Calculated properties

Calculations on WNb₂Cr₃N₆ in Cmmm, orthorhombic with DFT-PBEsol yield a magnetic moment of 0.55 μB/atom.

With DFT-PBEsol, we obtain for NiScO₃ in P4mm, tetragonal (under an applied pressure of 3 GPa) an a-axis length of 3.559 angstrom, a cell length c of 4.020 angstrom, a mass per unit volume of 4.946 g cm⁻³, a mean distance to the closest neighbouring atom of 1.895 angstrom, a shortest O–X distance (X in the first shell) of 1.809 angstrom and a longest O bond length in the first coordination shell of 1.903 angstrom.

Calculations on matlockite-type BaFCl with MACE-MPA-0 (machine-learned potential) yield a cell volume per atom of 24.4 Å^3/atom. When it is measured, the volume is 23.25 Å³/atom (diffraction).

With DFT-PBEsol, we obtain for RuMo₂N₃ in P6̄m2, hexagonal (remark: without LO-TO splitting) a top zone-centre optical mode of 648 cm^-1.

Calculations on MoGe in P6/mmm, hexagonal (constrained to the FeGe lattice) with DFT-r2SCAN yield a D(E) averaged from about 0.2 eV below to about 0.2 eV above EF of 0.398 states/eV per atom.

With DFT-PBE, we obtain for HgSiN₂ in P3m1, trigonal (under an applied pressure of 2.5 GPa) a cell volume per atom of 12.4 Å^3/atom.

With DFT-PBE, we obtain for TaVC2 in P4/mmm a lowest zone-centre optic mode frequency (negative when imaginary) of 197.3 cm^-1.

With optB86b-vdW+U, we obtain for TiGe3O8 in C2/m (on the lattice of SnGe3O8) a calculated direct gap Eg,dir of 1.772 eV.

Calculations on titanium(IV) oxide in P4₂/nmc, tetragonal with DFT-PBE yield a cell volume per atom of 10.1 Å^3/atom. In experiments on TiO2 (P42/mnm), the volume is 10.38 Å³/atom (diffraction).

Calculations on CoMnB₂ in Pmn2₁, orthorhombic (uniaxially strained by -1% along [100]) with DFT-PBEsol yield a longest Co bond length in the first coordination shell of 2.115 angstrom and a mean lateral strain ε_lat of 0.339 %.

Calculations on V₂InLiO₆ in P4/mmm, tetragonal with DFT-PBEsol yield a mass per unit volume of 5.071 g cm⁻³, a mean distance to the closest neighbouring atom of 2.010 angstrom, an a-axis length of 3.716 angstrom, a cell length c of 7.580 angstrom and an avg. NN distance at the Li site (12 neighbors) of 2.640 angstrom.

Calculations on Ge7Si in P3m1 with PET-MAD-S 1.6 (machine-learned potential) yield a formation energy of 0.01 eV/atom.

Calculations on Mo₂W in C2/m, monoclinic (+2% (001) biaxial strain) with RPBE yield a calculated energy band gap of 0.00 eV.

With PET-MAD-S 1.6 (machine-learned potential), we obtain for TiHfSrBaO₆ in Pmm2, orthorhombic (-4.5% (001) biaxial strain) a cell volume per atom of 13.2 Å^3/atom.

Calculations on Si₃CO₈ in C2, monoclinic with DFT-r2SCAN yield a calculated energy band gap of 6.63 eV.

Calculations on rock-salt TiC in Fm-3m (-2% uniaxial strain along [001]) with MEAM (force field) yield a cell volume per atom of 10.6 Å^3/atom. As measured, unstrained TiC (Fm-3m) has a volume of 10.13 Å³/atom (diffraction).